DFT results

formula & symmetry & case & theory & result & measured \\
\hline
GeSiC3 & Cm & neutral C vacancy (site 3 of 6), 30-atom cell & GGA-PBEsol & DOS near EF (about ±0.4 eV) 0.150 states/eV per atom & - \\
CaPdNiAl5 & Imm2 & - & GGA-PBEsol & K0 88 GPa & - \\
AuCuSi2 & P2/m & neutral Si_Au, supercell size: 32 atoms & GGA-PBEsol & max. displacement of host atoms 0.698 Å & - \\
CdZn3S3Se & P3m1 & neutral v_Zn (next to 1 S and 3 Se), 32-atom supercell, elemental reference states & r2SCAN meta-GGA & formation energy 3.9 eV & - \\
SrCaAuAl & Amm2 & (110) surface plane, 6.2 Å thin film & r2SCAN meta-GGA & surface energy σ 0.7 J/m2 & - \\
PtAu3 & Pmmm & neutral Pt_Au (next to 8 Au and 4 Pt), Pt-rich limit, 32-atom supercell & MACE-MPA-0 (machine-learned potential) & formation energy 0.2 eV & - \\
Fe3Co2Pt4 & C2/m & (100) surface plane, 7.9 Å thin film & BEEF-vdW & DOS near EF (about ±0.2 eV) 0.915 states/eV per atom; spin polarization around the Fermi energy -55.03 %; maximum local spin moment 3.056 μ_B & - \\
TaW7 & P-4m2 & Zr substituting for Ta, 1 in 4 & r2SCAN meta-GGA & lattice parameter a 5.086 Å; unit-cell parameter c 5.087 Å; average distance from the impurity site to the 14 nearest atoms 2.973 Å; ΔV/V (per-atom volumes) 0.517 % & - \\
Sc5SnBi4 & I4/m & - & r2SCAN meta-GGA & lattice parameter a 9.471 Å; unit-cell parameter c 5.987 Å & - \\
TaNi2Al3 & P4/mmm & (110) surface plane, 8.1 Å thin film & r2SCAN meta-GGA & DOS near EF (about ±0.2 eV) 0.584 states/eV per atom & - \\
Au3Cu2 & Immm & (001) surface, 7.5 Å film & r2SCAN meta-GGA & surface energy σ 1.1 J/m2 & Cu0.4Au0.6 (alloy): mean surface energy = 0.91 J/m² (1123 K) \\
WO2Cl2 & Cc & 2D form, 1L nanosheet & GW (G0W0 from r2SCAN) & calculated energy gap 4.8 eV & bulk WO2Cl2 (Cc): band gap = 2.8 eV (UV-vis diffuse reflectance) \\